Calculated properties

cubic rhenium(VI) oxide (Pm-3m, #221), -2.4% biaxial strain parallel to (001); PET-OMat-S (machine-learned potential); average volume per atom: 13.0 Å3/atom; vs measured: unstrained ReO3 (Pm-3m): volume = 13.02 Å³/atom (diffraction)
hexagonal BaAlSi (P-6m2, #187); r²SCAN; elastic-constant Debye temperature T$_D$: 351.9 K